ZnEu2BaO5 [Pnma]; PBE0; calculated least direct gap: 3.93 eV
In2Na2GeS6 [Cc]; rev-vdW-DF2; calculated least direct gap: 2.11 eV [observed: band gap = 3.17 eV (powder, 298 K, UV-vis diffuse reflectance)]
NiPS3 [C2/m]; optB88-vdW; calculated least direct gap: 0.74 eV [observed: band gap = 1.6 eV (monoclinic, approximate)]
NdN [Fm-3m], on the r2SCAN structure; DD-r2SCANH (remark: 4f levels left out); calculated least direct gap: 0.46 eV
orthorhombic ZrSrO3 [Pnma]; r2SCAN+D4; calculated least direct gap: 4.33 eV
monoclinic LaPO4, on the r2SCAN structure; an optimally tuned hybrid with spin-orbit coupling; calculated least direct gap: 9.12 eV [observed: optical gap = 8.0 eV (host exciton creation energy near 10 K)]
ZnTm2S4 [Pnma], on the r2SCAN structure; DD-RSH-CAM (remark: 4f levels left out); calculated least direct gap: 3.90 eV [observed: band gap = 3.6 eV (olivine type)]
MoSi2-type Al2Os; HSE06+D3; calculated least direct gap: 2.17 eV
KFeO2 [Pbca]; B3LYP; calculated least direct gap: 4.65 eV
red lead (Pb3O4); B3LYP; calculated least direct gap: 2.48 eV
Ir2S3 [Pbcn]; HSEsol; calculated least direct gap: 1.83 eV
B6P [R-3m], on the r2SCAN structure; G0W0@r2SCAN; calculated least direct gap: 3.63 eV
scheelite YLiF4; B3LYP; calculated least direct gap: 10.44 eV [observed: band gap = 10.0 eV (scheelite)]
AgVO8I2 [Pccn]; PBE0; calculated least direct gap: 3.80 eV
orthorhombic perovskite ScTbO3; B3LYP (remark: 4f levels left out); calculated least direct gap: 6.55 eV [observed: ScTbO3 (Pnma): band gap = 5.61 eV (film, ellipsometry)]
Cs4GeP4Se12 [Pca2_1]; DFT (PBE) (remark: it relaxed far from the starting structure); calculated least direct gap: 1.48 eV
half-Heusler CoTiSb; B3LYP; calculated least direct gap: 2.74 eV
Pb5S2I6 [C2/m]; BLYP (remark: it relaxed far from the starting structure); calculated least direct gap: 2.06 eV [observed: optical gap = 2.0 eV (single crystal, 298 K, approximate value, reflectance)]
Ba3Bi2TeO9 [P-3c1], on the r2SCAN structure; evGW0; calculated least direct gap: 3.87 eV
double perovskite TiMgLa2O6, on the r2SCAN structure; r2SCAN0; calculated least direct gap: 6.02 eV
roquesite (InCuS2), on the r2SCAN structure; HSE06 with spin-orbit coupling; calculated least direct gap: 1.18 eV [observed: band gap = 1.55 eV (chalcopyrite, single crystal, optical absorption)]
Cd12Ge17B8O58 [P-4], on the r2SCAN structure; G0W0@r2SCAN, plus r2SCAN's shift by spin-orbit coupling; calculated least direct gap: 4.71 eV
K3CdB5O10 [P21/c]; r2SCAN+D3; calculated least direct gap: 4.61 eV
chalcopyrite CdGeAs2, on the r2SCAN+rVV10 structure; HSE06 with spin-orbit coupling; calculated least direct gap: 0.46 eV [observed: band gap = 0.57 eV]
Ba2YInSe5 [Cmc21], on the r2SCAN+rVV10 structure; QSGW with the vertex; calculated least direct gap: 2.75 eV [observed: band gap = 2.31 eV (powder, diffuse reflectance)]
rock-salt SrO [Fm-3m], on the r2SCAN structure; G0W0@r2SCAN; calculated least direct gap: 5.78 eV [observed: smallest direct gap = 5.79 eV (NaCl structure, 2 K, at X)]
zinc-blende GaAs [F-43m], on the r2SCAN structure; G0W0@r2SCAN; calculated least direct gap: 1.51 eV [observed: band gap = 1.43 eV (bulk)]
BaAl4Se7 [Pc]; PBE0; calculated least direct gap: 4.18 eV
BiPS4 [Ibca], on the r2SCAN+rVV10 structure; HSE06 with spin-orbit coupling; calculated least direct gap: 1.87 eV
beta-TiBa2O4; r2SCAN meta-GGA; calculated least direct gap: 4.84 eV
CsInTe2 [C2/c], on the r2SCAN+rVV10 structure; B3LYP; calculated least direct gap: 2.62 eV
orthorhombic Ba2SiO4 [Pnma], on the r2SCAN structure; DD-RSH-CAM with spin-orbit coupling; calculated least direct gap: 8.17 eV